Calculated properties

orthorhombic Sr3C [Cmme], at 0.5 GPa by N12 → density of states within about 0.2 eV of the Fermi level 1.048 states/eV per atom
rhombohedral K5AuAs2 [R-3m] by r²SCAN → formation energy -0.6 eV/atom
BiInTe3 [R3m] by GGA-PBEsol → volume 31 Å³/atom
tetragonal Cd4ZnSe5 [I-4] by LDA → calculated smallest direct gap 0.370 eV
rhombohedral Fe2Sb3 [R-3c], -1.5% biaxial strain in the (0001) plane by SevenNet-0 (machine-learned potential) (remark: doubtful: it relaxed to a cell whose proportions differ from the given one's by over 8%) → volume 20 Å³/atom
orthorhombic Ca2LaPt2PdGe3 [Amm2] by HSE06 → calculated band gap 0.0 eV
tetragonal K2Na2PoTe [P4/nmm] by GGA-PBEsol → volume 35 Å³/atom
rhombohedral Co2CuAl4 [R-3m] by r²SCAN → calculated band gap 0.0 eV
hexagonal ZrCrN2 [P-6] by rev-vdW-DF2 → calculated band gap 0.0 eV
rhombohedral LaFCl2 [R3m], +0.5% uniaxial strain along [1-100] by HSE06+D3 → hole mass (harmonic mean over directions) 1.229 m_e, energy relative to the unstrained cell 0.154 meV/atom, uniaxial stress, positive in tension 0.378 GPa
cubic IrAu7 [Fm-3m] by GGA-PBEsol → bulk modulus 195 GPa
BiS2 [C2/m] by GW (G0W0@r²SCAN) → calculated band gap 1.6 eV [experiment: optical gap 1.1 eV (at an unstated temperature, by UV-Vis-NIR spectroscopy)]
monoclinic CoPb2 [C2/m] by HSE06 (remark: doubtful: it relaxed to a cell whose proportions differ from the given one's by over 8%) → calculated band gap 0.0 eV
tetragonal Pb2ScTaO6 (lead scandium tantalate) [P4/mmm] by mBJ (remark: doubtful) → electron effective mass 0.57 m_e
TiAl3-type TaPd3, +2.4% uniaxial strain along [100] by r²SCAN-L → density of states within about 0.2 eV of the Fermi level 0.379 states/eV per atom, mean Fermi velocity 5.134 10⁵ m/s
orthorhombic SnSi5C2 [Pmm2] by vdW-DF-cx → volume 15 Å³/atom
Pd7Au [Fm-3m] by GFN1-xTB (tight binding) → lowest optical phonon at the zone centre (negative if imaginary) 82.02 cm⁻¹
rhombohedral CsTaF6 (cesium hexafluorotantalate) [R-3m] by r²SCAN (remark: doubtful) → hole mass (harmonic mean over directions) 4.443 m_e
rhombohedral Rh2NiAl4 [R-3m] by PET-OMat-S (machine-learned potential) → bulk modulus 149 GPa
orthorhombic Pd3Ni4 [Immm] by GGA-PBEsol → density of states within about 0.2 eV of the Fermi level 1.600 states/eV per atom, spin polarisation near the Fermi level -78.83 %, largest spin moment on one atom 0.767 μB
hexagonal Co2Si (dicobalt silicide) [P-62m] by GGA-PBEsol → reflectance at 589 nm 53.57 %, refractive index at 589 nm 2.529, extinction coefficient at 589 nm 3.055, refractive index at 193 nm 2.218, extinction coefficient at 193 nm 2.166
In2Si2P3Br3, sheet by r²SCAN (remark: doubtful) → electron affinity 4.0 eV
tetragonal NpPSe [P4/nmm] by r²SCAN → volume 22 Å³/atom
orthorhombic Hf4Mo [Fmmm] by HSEsol → volume 20 Å³/atom
ZrPtSb [Pnma] by PET-OMat-S (machine-learned potential) → shear modulus (Hill average) 39.91 GPa, Young's modulus (Hill average) 109.6 GPa, Poisson's ratio (Hill average) 0.373, longitudinal speed of sound in a polycrystal 4.173 km/s, transverse speed of sound in a polycrystal 1.880 km/s, elastic Debye temperature 232.6 K
NaLiRaSnS4 [I-4] by HSE06+BSE → binding energy of the lowest direct exciton 0.567 eV, reflectance at 589 nm 16.40 %, refractive index at 589 nm 2.361
BiVSe4 [C2/m] by r²SCAN+D3(BJ) → volume 24 Å³/atom
tetragonal CrCo4Rh2Pd [P-4m2] by GGA-PBEsol (remark: doubtful) → volume 12 Å³/atom
Cd3SeTe2 [Immm] by TASK → density of states within about 0.2 eV of the Fermi level 0.139 states/eV per atom
trigonal AgScPt2Ga2 [P-3m1] by r²SCAN-L → density of states within about 0.2 eV of the Fermi level 0.384 states/eV per atom
triclinic Cd3Hg5O8 [P1], at 2 GPa by r²SCAN+D3(BJ) → longest distance from Cd to its first shell of neighbours 2.441 Å, change in volume -2.229 %
orthorhombic Hf2SnO [Fdd2], at 2 GPa by r²SCAN → density of states within about 0.2 eV of the Fermi level 0.232 states/eV per atom